MoPd3Pt12 (P4/mmm) was studied in r2SCAN meta-GGA, where its heat of formation equals -0.11 eV atom⁻¹.
Within r2SCAN meta-GGA, tetragonal YScAl2 (P4/mmm, No. 123) is found to have a shear modulus of 41.0 GPa, a Young's modulus of 103 GPa, a negative ratio of transverse to axial strain of 0.26, a mass per unit volume of 3.67 g cm⁻³, an inverse volume compressibility of 72.7 GPa and a universal anisotropic index of 5.0.
Ba2Fe2Ge2N (C2/m) was studied in r2SCAN meta-GGA, where its mean atoms-in-molecules (AIM) charge on Ba equals 1.28 e, its mean atoms-in-molecules (AIM) charge on Fe equals 0.43 e, its mean atoms-in-molecules (AIM) charge on Ge equals -0.98 e and its mean atoms-in-molecules (AIM) charge on N equals -1.45 e.
trigonal Pd2Cu7 (P-31m, No. 162) was studied in r2SCAN meta-GGA, where its heat of formation equals -0.04 eV atom⁻¹.
Within r2SCAN+rVV10, cubic K3SbSe3 (P213, No. 198) is found to have a shear modulus of 9.6 GPa, a Young's modulus of 24.2 GPa, a negative ratio of transverse to axial strain of 0.26, a mass per unit volume of 3.45 g cm⁻³, an inverse volume compressibility of 16.8 GPa and a universal anisotropic index of 0.08.
Within HSE06 hybrid DFT, Gd(OH)2Cl (P21/m) is found to have a calculated band gap Eg of 6.37 eV.
monoclinic C9H18N2O4 (P21, No. 4) was studied in r2SCAN+rVV10, where its heat of formation equals -0.41 eV atom⁻¹.
Within r2SCAN meta-GGA, tetragonal YRu2RhC (P4/mmm, No. 123) is found to have a minimum Rh–C interatomic distance of 2.06 Å, a minimum Ru–C interatomic distance of 2.07 Å and a minimum Y–Ru interatomic distance of 2.92 Å.
Within r2SCAN shifted to the HSE06 gap + spin-orbit coupling, triclinic AgGaI3Br (P1, No. 1) is found to have a refractive index n (λ → ∞) of 2.06, an ion-clamped dielectric constant of 4.24, a n at 589 nm of 2.15, a long-wavelength refractive-index anisotropy of 0.055, a birefringence Δn at 589 nm of 0.070 and a reciprocal dispersive power of 16.
γ-InSe (R3m) was studied in r2SCAN+rVV10, where its elastic stiffness constant C11 equals 71.6 GPa, its elastic stiffness constant C12 equals 23.8 GPa, its elastic stiffness constant C13 equals 12.8 GPa, its elastic stiffness constant C33 equals 32.7 GPa, its elastic stiffness constant C44 equals 9.8 GPa and its elastic stiffness constant C14 equals 3.0 GPa. As measured, InSe (R3m) has a C33 of 36 GPa.
Within r2SCAN meta-GGA, monoclinic BaAg(SeO3)2 (C2/c, No. 15) is found to have an average volume per atom of 17.7 Å³ per atom.
Within r2SCAN meta-GGA, tetragonal Ba2MgAu4Ge3 (P-4m2, No. 115) is found to have an average volume per atom of 23.1 Å³ per atom.
monoclinic La4AgC (C2/c, No. 15) was studied in r2SCAN meta-GGA, where its heat of formation equals -0.13 eV atom⁻¹.
monoclinic MnNbVO6 (Cm, No. 8) was studied in r2SCAN+U, where its shear modulus equals 50.5 GPa, its Young's modulus equals 131 GPa, its negative ratio of transverse to axial strain equals 0.30, its mass per unit volume equals 4.55 g cm⁻³, its inverse volume compressibility equals 103 GPa and its universal anisotropic index equals 0.64.
Within r2SCAN+rVV10, orthorhombic CsCdHSe2 (Cmme, No. 67) is found to have a mean atoms-in-molecules (AIM) charge on Cs of 0.79 e, a mean atoms-in-molecules (AIM) charge on Cd of 0.73 e, a mean atoms-in-molecules (AIM) charge on H of 0.14 e and a mean atoms-in-molecules (AIM) charge on Se of -0.83 e.
monoclinic copper hydrogen selenite (P21/c, No. 14) was studied in r2SCAN+U, where its mean Bader atomic volume of copper equals 9.6 Å^3, its mean Bader atomic volume of hydrogen equals 1.6 Å^3, its mean Bader atomic volume of selenium equals 15.7 Å^3 and its mean Bader atomic volume of oxygen equals 15.5 Å^3.